1. V₂MnCoSb₂ in R3m, (112̄0) slab, 8.3 Å film: r²SCAN (remark: doubtful: the gap is so narrow that the bands may be crossed or inverted) computed smallest direct gap 0.147 eV
2. sinoite (Si₂N₂O), (110) slab, 4.7 Å film: PBE+D4 computed smallest direct gap 3.560 eV
3. ordered Hf₀.₅Zr₀.₅S₂ in C2/m, sheet, 3 layers: HSE computed smallest direct gap 1.955 eV
4. Ta₂O₅ in Cmmm, (010) slab, 6.5 Å film: GLLB-SC computed smallest direct gap 4.970 eV; vs observed: bulk Ta2O5 (Amm2): band gap = 4.0 eV (powder, diffuse reflectance)
5. 2H-CdI₂ in P3̄m1: PBEsol+D3(BJ) computed smallest direct gap 2.661 eV; vs observed: CdI2 (P63mc): smallest direct gap = 3.8 eV (at an unstated temperature, by optical reflectivity, on a single crystal)
6. YSc₂N₃ in I4/mmm, (110) slab, 9.3 Å film: r²SCAN computed smallest direct gap 0.446 eV
7. GaAlAs2 in P3m1, (11-20) surface, 10.0 Å film: GLLB-SC computed smallest direct gap 2.526 eV
8. ordered W₀.₅Mo₀.₅S₂ in C2/m, sheet, 2 layers: vdW-DF-cx computed smallest direct gap 1.705 eV; vs observed: bulk W0.5Mo0.5S2 (alloy, P63/mmc): smallest direct gap = 1.85 eV (photoluminescence)
9. BaSeS in Cc: GGA-PBE computed smallest direct gap 1.164 eV
10. CuGaSSe in Cc, (010) surface, 3.8 Å film: GGA-PBE computed smallest direct gap 2.076 eV; vs observed: bulk CuGaSSe (I-42d): optical gap = 1.92 eV (temperature not clearly stated, probably 77 K, absorption)
11. diamond cubic Si, (111) slab, 19.0 Å film, hydrogen-capped: HSE computed smallest direct gap 2.329 eV; vs observed: bulk Si (Fd-3m): smallest direct gap = 3.4 eV (300 K)
12. gamma-GaSe, sheet, 3 layers: rev-vdW-DF2 computed smallest direct gap 1.171 eV; vs observed: GaSe (R3m): band gap = 2.3 eV (film, doped, 3 layers, 77 K, Scanning tunnelling spectroscopy)
13. M'-YTaO₄, (010) slab, 10.8 Å film: GGA-PBEsol computed smallest direct gap 4.175 eV; vs observed: bulk YTaO4 (C2/c): band gap = 5.0 eV (transmittance)
14. MgSe, (11-20) film, about 8 Å thick, with S for the outermost Se: HSE computed smallest direct gap 4.072 eV
15. WSTe in R3m, sheet, 1 layer: LDA (VWN) computed smallest direct gap 1.665 eV
16. ordered SnS₁.₂₅Se₀.₇₅ in Pm, sheet, 2 layers: PBE+D3(BJ) computed smallest direct gap 0.923 eV; vs observed: bulk SnS1.25Se0.75 (alloy, P-3m1): optical gap = 1.71 eV (300 K, piezoreflectance)
17. NaBiSSe in Pmn21, (100) surface, 8.4 Å film: PBE+D3(BJ) computed smallest direct gap 0.622 eV
18. Sn₂GeSe₆ in C2/m, sheet, 1 layer: r2SCAN+D3(BJ) computed smallest direct gap 0.605 eV
19. BN in P6̄m2, sheet, 1 layer: HSE computed smallest direct gap 6.118 eV; vs observed: BN (hexagonal (layered), P63/mmc): smallest direct gap = 6.42 eV (film, 300 K, photocurrent excitation spectroscopy)
20. Bi₂Se₃ in Pnma: GGA-PBEsol computed smallest direct gap 0.894 eV; vs observed: Bi2Se3 (R-3m): band gap = 0.3 eV (298 K)
21. rutile GeO₂ in P4₂/mnm, (110) slab, 6.3 Å film: AM05 computed smallest direct gap 1.790 eV; vs observed: bulk GeO2 (rutile, P42/mnm): band gap = 4.68 eV (10 K, optical absorption)
22. ordered In₀.₇₅Ga₀.₂₅Se in P2₁/m, sheet, 2 layers: LDA computed smallest direct gap 1.011 eV
23. alpha-cristobalite SiO₂ in P4₃2₁2, (100) slab, 10.2 Å film: LAK computed smallest direct gap 2.640 eV; vs observed: bulk SiO2 (P42/mnm): optical gap = 8.75 eV (single crystal, 290 K, optical absorption threshold)
24. SrSi₂ in R3̄m, (112̄0) slab, 5.8 Å film: r2SCAN+D3(BJ) computed smallest direct gap 0.186 eV; vs observed: bulk SrSi2 (P4132): smallest direct gap = 0.04 eV (polycrystal, interband onset in infrared optical conductivity)